SCAN0 run on In3P2As in P63mc, neutral P vacancy (V_P) (site 1 of 2), 36-atom cell finished: calculated widest band gap in the vicinity of the Fermi level = 0.520 eV, calculated E_LUMO − E_HOMO = 0.000 eV
HSE06 run on ordered Mg0.2Zn0.8O in R3m, N substituting for O (N_O) (site 4 of 5), 20% N finished: calculated widest band gap in the vicinity of the Fermi level = 0.775 eV, calculated E_LUMO − E_HOMO = 0.000 eV; vs experiment: Mg0.2Zn0.8O (wurtzite, P63mc): band gap = 3.58 eV (film, 300 K, UV-Vis transmittance and reflectance)
r2SCAN run on MgCd2STe2 in Cm, Sb substituting for Te (Sb_Te) (next to 2 Cd and 2 Mg), 1 in 12 finished: calculated widest band gap in the vicinity of the Fermi level = 1.192 eV, calculated E_LUMO − E_HOMO = 0.000 eV
CAM-B3LYP run on CaAl2O4 in P21/m finished: calculated widest band gap in the vicinity of the Fermi level = 10.18 eV, calculated E_LUMO − E_HOMO = 10.18 eV
r2SCAN run on SrGaSiH in P3m1, Sn substituting for Ga (Sn_Ga), 1 in 9 finished: calculated widest band gap in the vicinity of the Fermi level = 0.571 eV, calculated E_LUMO − E_HOMO = 0.000 eV
LDA run on In2GaAlN4 in Amm2, O substituting for N (next to 2 Ga and 2 In), 6.25% O finished: calculated widest band gap in the vicinity of the Fermi level = 0.525 eV, calculated E_LUMO − E_HOMO = 0.000 eV
evGW0@r²SCAN run on CsClF2 in Pnnm finished: calculated widest band gap in the vicinity of the Fermi level = 8.971 eV, calculated E_LUMO − E_HOMO = 8.971 eV
r²SCAN+D4 run on InGaAl4As6 in Pm, neutral Ga-on-As antisite defect (Ga_As) (site 5 of 6), 24-atom cell (remark: doubtful) finished: calculated widest band gap in the vicinity of the Fermi level = 0.752 eV